CsInOS (Pmm2) | PBE | a 3.661 Å | cell length b 4.146 Å | cell length c 7.341 Å | crystal density 4.409 g/cc | nearest-neighbor distance averaged over all atoms 2.415 Å
Dy2Mn4NiSi4 (C2/m) | PBE | a 10.82 Å | cell length b 5.330 Å | cell length c 7.872 Å | β (conventional cell) 131.8 deg
Pd2Si (P-62m), at 7.5 GPa | PBEsol | a 6.428 Å | cell length c 3.371 Å | crystal density 9.951 g/cc | nearest-neighbor distance averaged over all atoms 2.438 Å | min. Si–1NN distance 2.390 Å | first-shell Si bond distance (max.) 2.598 Å; vs measured: Pd2Si (Fe2P type (C22), P-62m) at ambient pressure: a = 6.496 Å (Pd-rich limit); Pd2Si (Fe2P type, P-62m) at ambient pressure: density 9.589 g/cm³ (X-ray density)
YSc2N3 (P-3m1), (0001) biaxial strain, ε = -3% | PBEsol | a 3.159 Å | cell length c 8.090 Å | crystal density 5.245 g/cc | nearest-neighbor distance averaged over all atoms 2.252 Å | min. Sc–1NN distance 2.234 Å | first-shell Sc bond distance (max.) 2.235 Å
SiGe (P3m1), +0.5% [1-100] uniaxial strain | LDA | a 3.889 Å | cell length c 19.20 Å | crystal density 4.002 g/cc | nearest-neighbor distance averaged over all atoms 2.375 Å | min. Ge–1NN distance 2.378 Å | first-shell Ge bond distance (max.) 2.445 Å
Bi2RuFeO6 (R3), (0001) biaxial strain, ε = -0.5% | PBEsol | a 5.590 Å | cell length c 13.41 Å | crystal density 9.207 g/cc | nearest-neighbor distance averaged over all atoms 2.065 Å | min. Fe–1NN distance 1.967 Å | first-shell Fe bond distance (max.) 2.103 Å
TaSb2VO10 (Amm2), +1.5% biaxial strain in the (010) plane | PBEsol | a 7.040 Å | cell length b 6.869 Å | cell length c 9.454 Å | crystal density 4.616 g/cc | nearest-neighbor distance averaged over all atoms 1.849 Å | min. Sb–1NN distance 1.895 Å
1T-CrSe2, (0001) biaxial strain, ε = -1.5% | rev-vdW-DF2 | a 3.434 Å | cell length c 5.729 Å | crystal density 5.959 g/cc | nearest-neighbor distance averaged over all atoms 2.470 Å | min. Se–1NN distance 2.470 Å | first-shell Se bond distance (max.) 2.470 Å; vs measured: unstrained CrSe2 (octahedral coordination, P-3m1): a = 3.399, c = 5.915 Å
PtNi3GeSi3 (Pm), (010) biaxial strain, ε = -1.2% | PBEsol | a 5.171 Å | cell length b 3.498 Å | cell length c 5.671 Å | crystal density 8.548 g/cc | nearest-neighbor distance averaged over all atoms 2.314 Å | min. Ge–1NN distance 2.356 Å
PdSeS (P21/c), +1% uniaxial strain along [001] | rev-vdW-DF2 | a 5.784 Å | cell length b 7.222 Å | cell length c 5.709 Å | crystal density 6.056 g/cc | nearest-neighbor distance averaged over all atoms 2.300 Å | min. S–1NN distance 2.111 Å
WMoTe4 (P-6m2), (0001) biaxial strain, ε = -2.25% | rev-vdW-DF2 | a 3.455 Å | cell length c 14.25 Å | crystal density 8.903 g/cc | nearest-neighbor distance averaged over all atoms 2.721 Å | min. Te–1NN distance 2.718 Å | first-shell Te bond distance (max.) 2.725 Å
SiGeC14 (Imm2) | PBE | a 5.377 Å | cell length b 5.458 Å | cell length c 7.767 Å | crystal density 3.917 g/cc | nearest-neighbor distance averaged over all atoms 1.601 Å | min. Si–1NN distance 1.754 Å
GeRuSe4 (Cmmm), P = 1 GPa | PBE | a 8.243 Å | cell length b 8.241 Å | cell length c 3.933 Å | crystal density 6.087 g/cc | nearest-neighbor distance averaged over all atoms 2.496 Å | min. Ru–1NN distance 2.478 Å
GeSi7 (Cmm2), at 1.5 GPa | PBE | a 3.870 Å | cell length b 9.436 Å | cell length c 9.497 Å | crystal density 2.578 g/cc | nearest-neighbor distance averaged over all atoms 2.357 Å | min. Si–1NN distance 2.345 Å
TaWMoP3 (Amm2) | r2SCAN | a 3.219 Å | cell length b 3.265 Å | cell length c 17.01 Å | crystal density 10.29 g/cc | nearest-neighbor distance averaged over all atoms 2.474 Å
TaTiCN (P4/mmm) | r2SCAN | a 3.082 Å | cell length c 4.376 Å | crystal density 10.18 g/cc | nearest-neighbor distance averaged over all atoms 2.179 Å | min. C–1NN distance 2.179 Å | first-shell C bond distance (max.) 2.188 Å
CdZnGeO4 (Imma), +1.5% biaxial strain in the (010) plane | PBEsol | a 6.073 Å | cell length b 5.984 Å | cell length c 9.032 Å | crystal density 6.362 g/cc | nearest-neighbor distance averaged over all atoms 1.975 Å | min. O–1NN distance 1.884 Å
CdZnSe2 (P3m1), P = 6 GPa | PBEsol | a 3.990 Å | cell length c 6.683 Å | crystal density 6.051 g/cc | nearest-neighbor distance averaged over all atoms 2.423 Å | min. Se–1NN distance 2.373 Å | first-shell Se bond distance (max.) 2.543 Å
2H-NbSe2, (0001) biaxial strain, ε = -0.5% | r²SCAN+D3(BJ) | a 3.443 Å | cell length c 12.59 Å | crystal density 6.446 g/cc | nearest-neighbor distance averaged over all atoms 2.592 Å | min. Se–1NN distance 2.592 Å | first-shell Se bond distance (max.) 2.592 Å; vs measured: unstrained NbSe2 (2H, P63/mmc): a = 3.45 Å; unstrained NbSe2 (hexagonal, P63/mmc): density 6.3 g/cm³ (298 K)
CdI2-type FeBr2 (P-3m1) | rev-vdW-DF2 | a 3.674 Å | cell length c 6.214 Å | crystal density 4.930 g/cc | nearest-neighbor distance averaged over all atoms 2.602 Å; vs measured: a = 3.78 Å, density 4.636 g/cm³ (C6)
low quartz (SiO2) | PBE | a 5.029 Å | cell length c 5.518 Å | crystal density 2.477 g/cc | nearest-neighbor distance averaged over all atoms 1.625 Å; vs measured: a = 4.91, c = 5.394 Å (quartz), density 2.65 g/cm³ (β-quartz (low-temperature, trigonal), 298 K)
cubic CaRuO3, P = 2.5 GPa | PBEsol | a 3.847 Å | crystal density 5.518 g/cc | nearest-neighbor distance averaged over all atoms 2.083 Å | average of the 6 shortest interatomic distances from the Ru site 1.923 Å
LaRu2Ge2 (I4/mmm), (110) biaxial strain, ε = -2% | PBEsol | a 4.256 Å | cell length c 9.851 Å | crystal density 9.056 g/cc | nearest-neighbor distance averaged over all atoms 2.583 Å | min. La–1NN distance 3.237 Å | first-shell La bond distance (max.) 3.613 Å; vs measured: unstrained LaRu2Ge2 (CeAl2Ga2 type, I4/mmm): a = 4.288, c = 10.133 Å
VNbCSi (R3m), (0001) biaxial strain, ε = -1.5% | PBE | a 2.996 Å | cell length c 19.75 Å | crystal density 5.967 g/cc | nearest-neighbor distance averaged over all atoms 2.220 Å | min. Si–1NN distance 2.673 Å | first-shell Si bond distance (max.) 2.996 Å
Sb2Te3 (C2/c), at 2 GPa | PBE+D3(BJ) | a 9.772 Å | cell length b 7.742 Å | cell length c 7.773 Å | crystal density 7.410 g/cc | nearest-neighbor distance averaged over all atoms 2.957 Å; vs measured: Sb2Te3 (rhombohedral, R-3m) at ambient pressure: density 6.5 g/cm³
phenacite-type Ge3N4, (0001) biaxial strain, ε = +2.4% | PBEsol | a 8.288 Å | cell length c 3.066 Å | crystal density 4.988 g/cc | nearest-neighbor distance averaged over all atoms 1.862 Å | min. N–1NN distance 1.859 Å | first-shell N bond distance (max.) 1.889 Å; vs measured: unstrained Ge3N4 (hexagonal): density 5.25 g/cm³ (powder, 298 K); unstrained Ge3N4 (β, P63/m): a = 8.038, c = 3.074 Å
Ga2AlAs3 (I-4m2) | PBE | a 4.063 Å | cell length c 17.22 Å | crystal density 4.572 g/cc | nearest-neighbor distance averaged over all atoms 2.485 Å
TiWCo6 (P4/mmm), (001) biaxial strain, ε = +2.25% | PBE | a 5.171 Å | cell length c 3.512 Å | crystal density 10.35 g/cc | nearest-neighbor distance averaged over all atoms 2.530 Å | min. Ti–1NN distance 2.545 Å | first-shell Ti bond distance (max.) 2.586 Å
Co3Ni4Ge4 (P3m1) | PBEsol | a 3.921 Å | cell length c 9.815 Å | crystal density 8.922 g/cc | nearest-neighbor distance averaged over all atoms 2.338 Å
GaAl5N6 (Amm2) | r2SCAN | a 4.213 Å | cell length b 3.298 Å | cell length c 17.14 Å | crystal density 4.024 g/cc | nearest-neighbor distance averaged over all atoms 1.897 Å
HfMo2N3 (P-6m2), (0001) biaxial strain, ε = -2.4% | r2SCAN | a 2.863 Å | cell length c 17.32 Å | crystal density 11.14 g/cc | nearest-neighbor distance averaged over all atoms 2.186 Å | min. N–1NN distance 2.170 Å | first-shell N bond distance (max.) 2.235 Å
SnGe7Si4 (Cm), (010) biaxial strain, ε = -2.25% | PBE | a 14.73 Å | cell length b 4.088 Å | cell length c 9.439 Å | crystal density 4.494 g/cc | nearest-neighbor distance averaged over all atoms 2.410 Å | min. Si–1NN distance 2.336 Å